DFT results

3R-WSe2 by rVV10 -> softest optical mode frequency at q = 0 (negative if unstable) 164.0 cm⁻¹, lattice thermal conductivity at 300 K, averaged over x, y and z 30.68 W/mK, lattice thermal conductivity κ_⊥ (normal to c) at 300 K 44.63 W/mK, lattice thermal conductivity κ_L along c at 300 K 2.781 W/mK, direction-averaged lattice contribution to the thermal conductivity at 300 K with every element isotopically pure 32.70 W/mK; vs measured: WSe2 (P63/mmc): thermal conductivity = 40 W/(m K) (in the basal plane, 295 K, time-domain thermoreflectance); WSe2 (phase not stated): thermal conductivity = 40 W/(m K) (in the basal plane, 298 K, two-dimensional sample), thermal conductivity = 0.05 W/(m K) (along c, record low value, not typical of bulk crystal)
ordered Ti0.5Zr0.5SnSb (P4mm, #99) by PET-MAD-S 1.6 (machine-learned potential) -> softest optical mode frequency at q = 0 (negative if unstable) 69.56 cm⁻¹
B19 WIr by HSE06 hybrid DFT (remark: doubtful: it includes the strain energy of another functional's geometry) -> E_f -0.33 eV/atom
TaPt5 (C2/m, #12), biaxially strained by +1.5% in the (001) plane by DFT (PBEsol) (remark: without LO-TO splitting) -> highest-frequency Γ mode without LO–TO splitting 180 cm⁻¹
Ba2N2Br (C2/c, #15), under uniaxial strain of -0.8% in the [100] direction by PET-MAD-S 1.6 (machine-learned potential) (remark: without LO-TO splitting) -> highest-frequency Γ mode without LO–TO splitting 1349 cm⁻¹
NaBGeO4 (I-4, #82) by HLE17 -> calculated minimum direct band gap 5.867 eV
NaInTe2 (P-3m1, #164) by DFT (PBEsol) -> E_f -0.52 eV/atom
Cd2Sn2As2BiSb (C2, #5), under uniaxial strain of +2.4% in the [100] direction by SevenNet-l3i5+D3(BJ) (machine-learned potential) -> volume 31.6 Å3/atom
BaHfAs2O8 (P-3, #147) by HSE06 hybrid DFT -> lattice parameter a 5.362 Å, c 7.708 Å, calculated density 5.136 g/cm^3, ⟨d_NN⟩ 1.815 Å
Ni3Si (I4/mmm, #139), fixed Ni3Ge cell by DFT (PBEsol) -> net magnetization 0.00 μB per atom
SrCaO2 (I41/amd), +1.5% uniaxial strain along [110] by DFT (PBEsol) -> softest optical mode frequency at q = 0 (negative if unstable) 137.7 cm⁻¹, mean clamped-ion dielectric constant 3.866, mean long-wavelength refractive index 1.966
CdTe (R3m, #160) by r²SCAN+SOC (remark: doubtful: it includes the strain energy of another functional's geometry) -> E_f -0.56 eV/atom; vs measured: CdTe (zincblende, F-43m): formation enthalpy = -22.1 kcal/mol
Zr2MoAu (P4/mmm, #123) by r2SCAN meta-GGA -> in-plane ρλ product 11.42 10⁻¹⁶ Ω m², ρ × λ parallel to the c axis 10.42 10⁻¹⁶ Ω m²
NaLaSe2 (R-3m, #166) by RPA@r²SCAN -> E_f -1.96 eV/atom
ordered NaAgSe0.5Te0.5 (P-6m2, #187) by PET-OMAD-S (machine-learned potential) -> volume 23.5 Å3/atom
ordered In0.4Ga0.6As0.2P0.8 (Imm2, #44) by PET-OMat-S (machine-learned potential) -> bulk modulus B_0 65 GPa
BiBr3 (C2/m, #12) by PBE0 -> calculated energy gap 4.16 eV
CsAlSe2 (Ama2, #40), fixed CsAlTe2 cell by r2SCAN meta-GGA -> softest optical mode frequency at q = 0 (negative if unstable) 11.78 cm⁻¹, mean clamped-ion dielectric constant 3.000, mean long-wavelength refractive index 1.732
CdZn2STe2 (I-4m2, #119) by HSE06 hybrid DFT -> lattice parameter a 4.268 Å, c 18.19 Å, calculated density 5.316 g/cm^3, ⟨d_NN⟩ 2.568 Å, Cd–neighbour distance averaged over the 4 closest atoms 2.793 Å
Mo, biaxially strained by -1.6% in the (110) plane by r²SCAN+D3(BJ) -> calculated energy gap 0.00 eV; vs measured: unstrained Mo (Im-3m): band gap = 0 eV (a metal, no gap)
YScSi2 (Amm2, #38) by DFT (PBEsol) -> E_f -0.89 eV/atom
BaCa3Pd (Pm-3m) by DFT-LDA -> E_f -0.31 eV/atom
Ga3BAsBi3 (Cm) by HSE06 hybrid DFT -> E_f 0.11 eV/atom
Ca2Zn3Se3TeS (Cm, #8) by DFT (PBEsol) -> transverse sound velocity v_t of the polycrystalline aggregate 1.942 km s⁻¹, Debye temperature from elastic constants 222.2 K
GeSc2Se4 (R3m, #160) by rVV10 -> E_f -1.23 eV/atom
Ca2MgO3 (Immm, #71), pressure: 1.5 GPa by rigid-ion Morse (force field) -> volume 12.2 Å3/atom
AgCuGa2O4 (P-6m2) by r2SCAN meta-GGA -> E_f -1.47 eV/atom
LaCuTe (P4/nmm, #129) by HSE06 hybrid DFT -> softest optical mode frequency at q = 0 (negative if unstable) -44.82 cm⁻¹
CoPtGe (F-43m, #216) by RPA@r²SCAN -> E_f -0.12 eV/atom
YScPdCu (F-43m, #216) by DFT (PBEsol) -> room-temperature resistivity 26.2 μΩ cm
Pt8Sn (I4/mmm, #139) by DFT-LDA -> density of states within about 0.2 eV of the Fermi energy 1.024 states/eV per atom
Tl2SnPbSe3 (Cm) by PET-MAD-S 1.6 (machine-learned potential) -> softest optical mode frequency at q = 0 (negative if unstable) 12.08 cm⁻¹